Task: estimate the GGA-PBEsol result for intermetallic MnPtNi<sub>6</sub> (P4/mmm, tetragonal).
Answer: atomic volume 11 Å³/atom

Task: estimate the PET-OMat-S (machine-learned potential) result for HfGeN2 (C2/m).
Answer: atomic volume 13 Å³/atom

In the lab, MnSi (P213) shows a volume of 11.82 Å³/atom (diffraction).
Q: What does LDA give for the manganese silicide MnSi (P6<sub>3</sub>/mmc, hexagonal) (wurtzite input cell) (remark: doubtful)?
A: The atomic volume is 15 Å³/atom.

Q: What does SevenNet-l3i5 (machine-learned potential) give for Cl6 Cu1 K2 Sb1 (Fm-3m, cubic)?
A: The atomic volume is 28 Å³/atom.

Task: estimate the PBE+D3(BJ) result for S2 Se1 Sn2 Te1 (P3m1, trigonal) (uniaxial strain ε = -0.5% along [0001]).
Answer: atomic volume 25 Å³/atom

In experiments on GaP (F-43m), the volume is 20.24 Å³/atom (diffraction).
Task: estimate the GFN1-xTB (tight binding) result for the gallium phosphide GaP (R-3m, rhombohedral).
Answer: atomic volume 24 Å³/atom

Measurements on HgIn2S4 (Fd-3m) find a volume of 22.57 Å³/atom (diffraction).
Task: estimate the r²SCAN result for the mercury indium sulfide HgIn<sub>2</sub>S<sub>4</sub> (I-4, tetragonal).
Answer: atomic volume 26 Å³/atom

Q: What does GGA-PBE give for intermetallic MnFe<sub>6</sub>Co (P4/mmm, tetragonal) (ordered, space group P4/mmm, 0% unlike pairs)?
A: The atomic volume is 11 Å³/atom.

Task: estimate the GGA-PBEsol result for the barium platinum silicide BaPtSi (P2<sub>1</sub>3, cubic).
Answer: atomic volume 24 Å³/atom

Q: What does MACE-MPA-0 (machine-learned potential) give for Ge3 Sc2 Se3 Te3 (C2/m, monoclinic) (under an applied pressure of 1.5 GPa)?
A: The atomic volume is 25 Å³/atom.

In experiments on unstrained LaRu3Si2 (P63/m), the volume is 16.55 Å³/atom (diffraction).
Q: What does GGA-PBEsol give for LaRu3Si2 (P6/mmm) (+2.4% biaxial strain in the (0001) plane)?
A: The atomic volume is 16 Å³/atom.

Experiment gives CdF2 (Fm-3m) a volume of 13.03 Å³/atom (diffraction).
Q: What does SevenNet-0 (machine-learned potential) give for cubic CdF<sub>2</sub>?
A: The atomic volume is 14 Å³/atom.

Q: What does PET-OMat-S (machine-learned potential) give for the aluminum molybdenum nitride AlMoN<sub>2</sub> (P-3m1, trigonal)?
A: The atomic volume is 9 Å³/atom.

Q: What does GGA-PBEsol give for the lanthanum yttrium oxide LaYO<sub>3</sub> (P3m1, trigonal) (under biaxial strain of -3.6% in the (0001) plane)?
A: The atomic volume is 14 Å³/atom.

Task: estimate the SevenNet-0 (machine-learned potential) result for the magnesium manganese telluride MgMn<sub>3</sub>Te<sub>4</sub> (P-4m2, tetragonal).
Answer: atomic volume 33 Å³/atom

Task: estimate the r2SCAN+D3(BJ) result for S3 Sb4 Te3 (C2/m, monoclinic).
Answer: atomic volume 29 Å³/atom

Experimentally, MnPt3 (Pm-3m) has a volume of 14.80 Å³/atom (diffraction).
Task: estimate the PET-OMat-S (machine-learned potential) result for L12 MnPt3 (Pm-3m).
Answer: atomic volume 15 Å³/atom

Q: What does GGA-PBEsol give for Ge1 N8 Si5 (Pm, monoclinic) (under biaxial strain of -3% in the (010) plane)?
A: The atomic volume is 10 Å³/atom.

Task: estimate the GGA-PBE result for the yttrium aluminum nitride YAl<sub>7</sub>N<sub>8</sub> (P3m1, trigonal).
Answer: atomic volume 11 Å³/atom

Q: What does GGA-PBEsol give for Pb3 S2 Se3 Sn2 (R3m, rhombohedral) (under biaxial strain of -3% in the (001) plane)?
A: The atomic volume is 26 Å³/atom.

Task: estimate the PW91 result for As2 Ga3 P1 (I-4m2, tetragonal).
Answer: atomic volume 23 Å³/atom

Q: What does GGA-PBEsol give for the yttrium scandium indium phosphide Y<sub>3</sub>Sc<sub>2</sub>InP<sub>6</sub> (P3m1, trigonal)?
A: The atomic volume is 20 Å³/atom.

Q: What does MACE-MPA-0 (machine-learned potential) give for the lead gallium niobium oxide Pb<sub>2</sub>GaNbO<sub>6</sub> (P4/mmm, tetragonal)?
A: The atomic volume is 13 Å³/atom.

Task: estimate the LDA result for In1 S3 Sb3 Se3 (R3m, rhombohedral).
Answer: atomic volume 24 Å³/atom